the RPA on the volume (on PBEsol's orbitals) run on NaInO (C2/m) finished: volume in the random-phase approximation = 17.67 Å^3/atom
r2SCAN+rVV10 run on TlSe-type TlInS2 finished: volume = 25 Å^3/atom [experiment: TlInS2 (P63/mmc): volume = 23.63 Å³/atom (diffraction)]
r2SCAN+rVV10 run on Ag3 Dy2 Rb1 Te5 (Cmcm) finished: shear modulus μ = 20 GPa, tensile modulus = 50 GPa
r2SCAN run on Mn3 S4 Se2 (P21/c) finished: E_f = -0.7 eV per atom
r2SCAN run on Ta5Ge3 (I4/mcm) finished: shear modulus μ = 107 GPa, tensile modulus = 275 GPa
r2SCAN run on Mo1 Zn3 Zr4 (P4/mmm) finished: calculated E_gap = 0.0 eV
r2SCAN run on Sr3Ti2O6 (I4/mmm), (001) surface finished: electron work function = 1.7 eV
r2SCAN+rVV10 run on Ag2 F7 Sn1 (C2/c) finished: D_calc = 4.63 g/cm^3, energy relative to competing phases = 52 meV atom⁻¹, E_coh per atom = 3.57 eV per atom
r2SCAN run on Ge1 Hf1 Mn1 (Pnma) finished: total magnetic moment per atom = 0.0 Bohr magnetons per atom
r2SCAN run on antiperovskite Mn3RhN (Pm-3m), (100) surface finished: γ_surf = 1.6 J m⁻²
r2SCAN+rVV10 run on As1 Cl2 Li5 Se4 (Amm2) finished: total magnetic moment per atom = 0.0 Bohr magnetons per atom
r2SCAN run on Gd3 O7 Ta1 (Cmcm) finished: D_calc = 8.53 g/cm^3, energy relative to competing phases = 14 meV atom⁻¹, E_coh per atom = 7.25 eV per atom
r2SCAN run on Mn1 Rh1 (Pm-3m), (210) facet finished: γ_surf = 2.2 J m⁻²
r2SCAN run on Mn3 O6 Pa1 (P1) finished: D_calc = 6.70 g/cm^3, energy relative to competing phases = 90 meV atom⁻¹, E_coh per atom = 5.89 eV per atom
r2SCAN+U run on LaNiO2(O2) (P-1) finished: E_f = -1.9 eV per atom
r2SCAN run on MnCo3Ga4 (P4/mmm) finished: E_f = -0.2 eV per atom
r2SCAN run on B2 Na3 O6 Sc1 (P21/c) finished: K0 = 81 GPa
r2SCAN run on B4 O11 Sc2 Sr2 (P-1) finished: K0 = 114 GPa
derived from r2SCAN and from the RPA on formation and cohesion (on r2SCAN's orbitals) run on Ta3GaC2 (P63/mmc) finished: random-phase approximation energy of formation relative to the DFT value = -0.03 eV per atom
r2SCAN+U run on double perovskite Sr2NiWO6 (I4/m) finished: E_f = -2.6 eV per atom
r2SCAN run on O9 Ta2 Te2 (P21/c) finished: D_calc = 6.51 g/cm^3, energy relative to competing phases = -7 meV atom⁻¹, E_coh per atom = 5.71 eV per atom
r2SCAN run on delta-TaN, (100) facet finished: electron work function = 2.9 eV [experiment: TaN (phase not stated): work function = 4.3 eV (film, approximate, gate metal)]
r2SCAN run on rock salt BaS finished: D_calc = 4.24 g/cm^3, E_coh per atom = 4.92 eV per atom [experiment: density = 4.25 g/cm³ (given as specific gravity), cohesive energy = 214.6 kcal/mol (rock salt)]
HSE06 run on BaSi2-type SrGe2 finished: calculated lowest direct bandgap = 1.04 eV, calculated energy gap including spin-orbit interaction = 0.77 eV
HSE06 run on As4 Ge2 Mg1 Zn1 (I-4) finished: E_f = -0.3 eV per atom
derived from diffusion Monte Carlo on cohesion (with LDA's fixed nodes) and from the RPA on formation and cohesion (on r2SCAN's orbitals) run on α-LiAlO2 (R-3m) finished: RPA underestimate of E_coh = 0.24 eV per atom
r2SCAN run on B4 Co5 Y2 (Fmmm) finished: shear modulus μ = 108 GPa, tensile modulus = 273 GPa
HSE06 run on BaCd2P2 (P-3m1) finished: calculated E_gap = 1.5 eV [experiment: band gap = 1.46 eV (powder, photoluminescence)]
r2SCAN run on Sc6 Se1 Te2 (P-62m) finished: calculated E_gap = 0.0 eV
r2SCAN+rVV10 run on P (C2/m), (100) facet finished: ionisation energy = 6.3 eV
HSE06 run on Ca1 I4 (P-1) finished: calculated E_gap = 2.2 eV
r2SCAN+rVV10 run on LiBiF4 (I41/a) finished: total magnetic moment per atom = 0.0 Bohr magnetons per atom